SnGe4Si (Imm2), +1% biaxial strain in the (001) plane; SevenNet-l3i5 (machine-learned potential); average volume per atom 25.0 A^3/atom
ordered Ge0.5Si0.5O2 (#109), -1% [110] uniaxial strain; rigid-ion Morse (force field); average volume per atom 8.9 A^3/atom
MnSe (F-43m), spins alternating (001) planes; r2SCAN; average volume per atom 24.9 A^3/atom; vs measured: MnSe (F-43m): volume 24.64 Å³/atom (diffraction)
CoPdB2 (#31); PET-OMat-S (machine-learned potential); average volume per atom 9.2 A^3/atom
ordered CsCl0.5Br0.5 (#225); WC; average volume per atom 35.6 A^3/atom
PbFCl-type BiOBr; SevenNet-l3i5+D3(BJ) (machine-learned potential); average volume per atom 20.7 A^3/atom; vs measured: volume 20.64 Å³/atom (diffraction)
NiAs-type NiTe (P63/mmc); MACE-MPA-0 (machine-learned potential); average volume per atom 18.7 A^3/atom; vs measured: volume 18.15 Å³/atom (diffraction)
MgSnSe2 (#99); r2SCAN+rVV10; average volume per atom 27.5 A^3/atom
ordered Hf0.5Ti0.5VSi2 (#6); PET-OMat-S (machine-learned potential); average volume per atom 14.6 A^3/atom
HgTe (#216), at 1 gigapascals; PET-OMat-S (machine-learned potential); average volume per atom 36.0 A^3/atom; vs measured: HgTe (F-43m) at ambient pressure: volume 33.70 Å³/atom (diffraction)
kesterite ZnAg2SiSe4; PBEsol; average volume per atom 23.5 A^3/atom
W2Mo2SSe7 (P3m1); PET-MAD-S 1.6+D3(BJ) (machine-learned potential); average volume per atom 20.3 A^3/atom
cubic In2Ge2O7, (001) plane strained biaxially by -1%; r2SCAN; average volume per atom 10.4 A^3/atom; vs measured: unstrained In2Ge2O7 (C2/m): volume 12.73 Å³/atom (300 K, diffraction)
tetragonal perovskite Ti2LaLiO6; MACE-MPA-0 (machine-learned potential); average volume per atom 11.9 A^3/atom
delta-WN; PBE; average volume per atom 10.4 A^3/atom; vs measured: volume 10.23 Å³/atom (diffraction)
4H-SiC (#186); PBE; average volume per atom 10.5 A^3/atom; vs measured: SiC (24-layer polytype, R3m): volume 10.37 Å³/atom (diffraction)
AlIn2P2As (#156); PBEsol; average volume per atom 24.5 A^3/atom
Ge5Si (#156), at 1 gigapascals; Tersoff (force field); average volume per atom 21.9 A^3/atom
La2Au2GePb (#156); rSCAN; average volume per atom 25.5 A^3/atom
ordered Hf0.25Zr0.75C (#221), (110) plane strained biaxially by +1.2%; PET-OMat-S (machine-learned potential); average volume per atom 13.1 A^3/atom
AlGaInSb3 (#156); revTPSS; average volume per atom 31.1 A^3/atom
B20 PtAl (#198); EAM (force field); average volume per atom 15.3 A^3/atom
IrRu (#123), (001) plane strained biaxially by +2.25%; MACE-MPA-0 (machine-learned potential); average volume per atom 14.6 A^3/atom
ordered Ga0.5Al0.5As (#8); GFN1-xTB (tight binding); average volume per atom 22.8 A^3/atom
AgCa (#63), (001) plane strained biaxially by +1%; r2SCAN; average volume per atom 27.2 A^3/atom; vs measured: unstrained AgCa (Cmcm): volume 27.22 Å³/atom (diffraction)
Hf2TiS6 (P-3m1), +1.6% biaxial strain in the (0001) plane; PBE+D3(BJ); average volume per atom 20.9 A^3/atom
ordered Hf0.4Zr0.6Se2 (#139); PBE; average volume per atom 23.8 A^3/atom
KBSi2O6 (P212121); r2SCAN; average volume per atom 12.2 A^3/atom; vs measured: volume 12.23 Å³/atom (diffraction)
Cu2Li (#191); PBE+D3(BJ); average volume per atom 12.1 A^3/atom
FeRbF4 (#59); PBE+U; average volume per atom 16.2 A^3/atom; vs measured: FeRbF4 (Pbcm): volume 15.10 Å³/atom (diffraction)
CaMg2Bi2 (P-3m1); PET-OMat-S (machine-learned potential); average volume per atom 30.9 A^3/atom; vs measured: volume 29.76 Å³/atom (diffraction)
wurtzite CdS (P63mc); PBEsol; average volume per atom 25.1 A^3/atom; vs measured: volume 25.12 Å³/atom (diffraction)